First-principles data

crystal; space group; system; theory; remark; result; measured
La-Sc-Zn compound LaScZn2; Fm-3m, #225; -; HSE; -; theoretical band gap 0.00 eV; -
calcium copper boride Ca2CuB; R3m, #160; -; HISS+SOC; doubtful; mean Fermi velocity 4.479 10⁵ m/s; -
AgICl6; Fm-3m, #225; -; GGA-PBEsol; -; bulk modulus 32 GPa; -
Li3Ga3SSe5; Cm, #8; -; r2SCAN+D3(BJ); -; density of states within about 0.4 eV of the Fermi level 0.437 states/eV per atom; -
lanthanum yttrium selenide LaYSe4; C2/m, #12; -; WC; -; mean electron mass 0.42 electron masses; -
Ga2PAs; Pmn2_1, #31; at the lattice parameters of In2PAs; r²SCAN; -; theoretical band gap 0.00 eV; unstrained Ga2PAs (alloy, F-43m): band gap 2.0 eV (300 K)
Sc4BiSb3Te4; I4mm; -; r²SCAN; -; volume 27.9 Å³ per atom; -
Heusler TiCo2Al; Fm-3m, #225; -; SevenNet-0 (machine-learned potential); without LO-TO splitting; top optical phonon 223 cm⁻¹; -
barium strontium copper antimonide BaSrCuSb2; Cmc2_1, #36; -; r²SCAN; -; lowest optical phonon at the zone centre (negative if imaginary) 45.76 cm⁻¹; -
InAl3AsSb3; R3m, #160; -; LDA; -; "elastic constant C13 31.25 GPa; elastic constant C33 108.8 GPa; elastic constant C44 27.62 GPa; Poisson's ratio (Hill average) 0.270; Vickers hardness (empirical estimate) 4.681 GPa; longitudinal speed of sound in a polycrystal 4.571 km/s"; -
KClF6; R-3; -; LDA; doubtful: it includes the strain energy of another functional's geometry; energy of formation -1.53 eV per atom; -
In2Al2AsN3; P3m1, #156; -; r²SCAN; -; "density 5.256 g/cm³; mean distance to the nearest neighbour 2.040 Å; lattice constant a 3.184 Å; lattice constant c 14.41 Å; mean distance from the N site to its 4 nearest neighbours 2.002 Å"; -
FeNi3S4; P-43m; -; r²SCAN; doubtful; volume 17.1 Å³ per atom; -
InGa2AlP3Sb; Cm, #8; -; PET-OMAD-S (machine-learned potential); -; energy of formation -0.26 eV per atom; -
rubidium beryllium chloride RbBeCl3; Cmc2_1, #36; -; GGA-PBEsol; -; energy of formation -1.75 eV per atom; -
Cu2ZnSiS2Se2; Fmm2, #42; under 4 GPa; GGA-PBEsol; -; theoretical band gap 0.97 eV; -